DFT results

[GFN1-xTB (tight binding)] beta-Si3N4 [P63/m], -0.75% uniaxial strain along [11-20]: theoretical direct band gap = 5.252 eV; vs lab value: unstrained Si3N4 (cubic spinel, Fd-3m): band gap 4.8 eV (powder, soft X-ray absorption and emission spectroscopy)
[HSE06] BaO [P63/mmc], at 2 GPa: theoretical direct band gap = 3.434 eV; vs lab value: BaO (NaCl type, Fm-3m) at ambient pressure: smallest direct gap 3.98 eV (single crystal, 2 K, direct gap at X point)
[HSE06] KCdSbBrCl5 [P1]: theoretical direct band gap = 4.226 eV
[TASK] Cd6S5Se [R3m]: theoretical direct band gap = 2.248 eV
[HSE06] Ba2YK5S6 [C2/m]: theoretical direct band gap = 2.171 eV
[DD-RSH-CAM] Rb2NiF6 [Fm-3m], on the lattice of Cs2NiF6: theoretical direct band gap = 9.074 eV
[HSE06] NaLa2InTe4 [P2/m]: theoretical direct band gap = 1.291 eV
[HSEsol] GaPSiTe [P3m1]: theoretical direct band gap = 1.062 eV
[HSE06] GaAl2Sb3 [P3m1]: theoretical direct band gap = 1.270 eV
[SCAN] TiSn3SSe7 [P3m1]: theoretical direct band gap = 0.515 eV
[HSE06] Pb4SSe2Te [P2/m]: theoretical direct band gap = 0.606 eV
[r²SCAN] Cd6Be2Se5Te3 [P3m1]: theoretical direct band gap = 0.563 eV